Crystal; Space group; System; Theory; Remark; Theoretical band gap [eV]; measured
trigonal CsNaSeF₆; P312, #149; +2% equibiaxial strain in (0001), other strain components zero; DD-r2SCANH; -; 8.61; -
hexagonal Al₅C₃N; P6₃mc, #186; uniaxial strain ∥ [11-20]: +0.5%; HISS; -; 1.99; unstrained Al5C3N (alloy, P63/mmc): band gap = 2.2 eV
tetragonal MgLi₂SnTe₄; I-4, #82; P = 2 GPa; HSE06; -; 1.94; -
rhombohedral ordered MgIn₁.₅Ga₀.₅O₄; R-3m, #166; ε_biax = -3.6% in the (11-20) plane; HSEsol+SOC; -; 3.68; -
monoclinic WSe₃; P2₁/c, #14; -; HSE12s; -; 0.00; -
Pb2MgSnTe4; R3m; -; HSE06; -; 0.61; -
In2B6N5P3; P3m1; -; HSE06; -; 0.00; -
TaWMo2P4; Amm2; -; HSEsol+SOC; -; 0.00; -
hexagonal ordered RbZnAs₀.₅Sb₀.₅; P-6m2, #187; -; PBE0; -; 0.99; -
trigonal SnPtS₄; P-3m1, #164; P = 1 GPa; AK13; -; 1.43; -
tetragonal Ca₃Ga₂O₆; I4/mmm, #139; P = 9 GPa; evGW0@PBEsol; -; 3.92; -
Al2PAs; P3m1; -; r2SCAN; -; 1.98; -
B4P2AsSb; P-4m2; -; optB86b-vdW; -; 0.69; -
Al5P4As; I-4m2; at 3 GPa; HSE06; -; 2.14; -
monoclinic In₂Ga₂N₃Sb; Pm, #6; -; HISS; -; 0.00; -
In4PAs3; P3m1; -; r2SCAN; -; 0.31; -
rhombohedral Al₂GaB₆; R-3m, #166; -; PBEsol; -; 0.00; -
tetragonal GaSbSe₄; P-42c, #112; in the unit cell of GaPSe₄; LDA; doubtful: it relaxed to a cell whose proportions differ from the given one's by over 8%; 0.75; -
monoclinic Sr₂CN₂Cl₂; C2/m, #12; -; TPSSh; -; 5.31; -
FeRh2In; P4/mmm; at 6 GPa; PBEsol+DMFT; -; 0.00; -
Sn2Ge2STe3; R3m; -; HSE06; -; 0.58; -
monoclinic Nb₃VS₁₀; Pm, #6; -; r2SCAN; -; 0.40; -
Sc3Cu2Zn; P4/mmm; -1% uniaxial strain along [110]; HSE06; -; 0.00; -
monoclinic ordered SnTe₀.₇₅Se₀.₂₅; C2, #5; -; HSE06; -; 0.00; -